DFT results

wolframite nickel tungsten oxide / MACE-MPA-0 (machine-learned potential) / volume 11.3 Å³/atom [expt.: volume 10.65 Å³/atom (diffraction)]
GaSe (gallium monoselenide) (Cm) / PBE+D3(BJ) / lattice constant a 6.534 Å / lattice constant b 3.776 Å / lattice constant c 8.210 Å / density 5.056 g/cm³ / mean distance to the nearest neighbour 2.460 Å / mean distance from Ga to its 4 nearest neighbours 2.469 Å [expt.: GaSe (phase not stated): density 5.03 g/cm³ (298 K)]
PbSnS2 (R-3m), (10-10) face, 4.8 Å film / HSE06@PBE / ionization potential 5.20 eV
Mg2Pt3O8 (R-3m), (0001) face, 4.8 Å film / HSE06@PBE / electron affinity 2.31 eV
α-elemental iron, (111) face, 10.5 Å film / AM05 / magnetic moment 2.25 μB/atom
Ta2SeS3, nanosheet / PBE / work function 5.76 eV
TaNbO5 (Cm) / PBEsol / shortest distance between two atoms 1.799 Å
SnGeS4 (P3m1) / PET-OMat-S+D3(BJ) (machine-learned potential) / elastic constant C44 5.14 GPa / Poisson's ratio (Hill average) 0.298
Sb2SSeI2 (Pmn21), neutral antisite S on the Sb sublattice (SSb) (3-fold site), 24-atom cell / PBE+D3(BJ) / largest spin moment on one atom 0.224 μB
KFeSe2 (C2/c), neutral K vacancy (VK), 32-atom cell, from the pure elements / r2SCAN+rVV10 (remark: doubtful: it includes the strain energy of another functional's geometry) / formation energy 3.46 eV
ZrGa3 (I4/mmm) / vdW-DF-cx / density of states within about 0.2 eV of the Fermi level 0.281 states/eV per atom / mean Fermi velocity 7.280 10⁵ m/s
GaAlIn3Sb5 (Cm) / PET-OMAD-S (machine-learned potential) / volume 32.1 Å³/atom
Y2AlSi2 (C2/m), neutral Al vacancy (VAl), under +1.5% of biaxial strain in the (001) plane, 35-atom cell / PBEsol / mean outward shift of the defect site's first shell of neighbours -0.027 Å / largest shift of a host atom 0.046 Å
TcO2 (technetium(IV) oxide) (P21/c), (010) face, 9.5 Å film / r2SCAN / work function 5.69 eV
tetragonal lead titanium oxide (P4mm), Bi atom occupying a Ti lattice site (BiTi), 1 in 6 / LDA / net spin moment of the cell 0.998 μB / largest spin moment on one atom 0.208 μB
Zr2N (P42/mnm), (100) face, 13.4 Å film / PBEsol / surface energy 2.63 J/m2
cubic sodium tetrathiophosphate / PBE0@PBE / calculated smallest direct gap 4.101 eV [expt.: Na3PS4 (P-421c): band gap 4.05 eV (powder, UV-vis diffuse reflectance)]
HfZrNbN3 (I4mm) / PBEsol / density of states within about 0.2 eV of the Fermi level 0.363 states/eV per atom
double perovskite MgLa2TiO6, (010) face, 8.4 Å film / PBEsol / ionization potential 5.89 eV
ilmenite-type LiNbO3 (R-3), (10-11) surface, 13.0 Å film / PBE / surface energy 0.62 J/m2
Ga4AlSb5 (Imm2), (100) face, 4.3 Å film / LDA / surface energy 0.56 J/m2
ZrCoBi (F-43m) / PBE / birefringence (extraordinary less ordinary index) 0.000
WMoS3Se (P3m1), neutral antisite Se on the S sublattice (SeS) (site 2 of 3), 24-atom cell, from the pure elements / PBE+D3(BJ) / formation energy 0.47 eV
CdZnTe2 (I-42d) / PET-MAD-S 1.6+D3(BJ) (machine-learned potential) / formation energy -0.55 eV/atom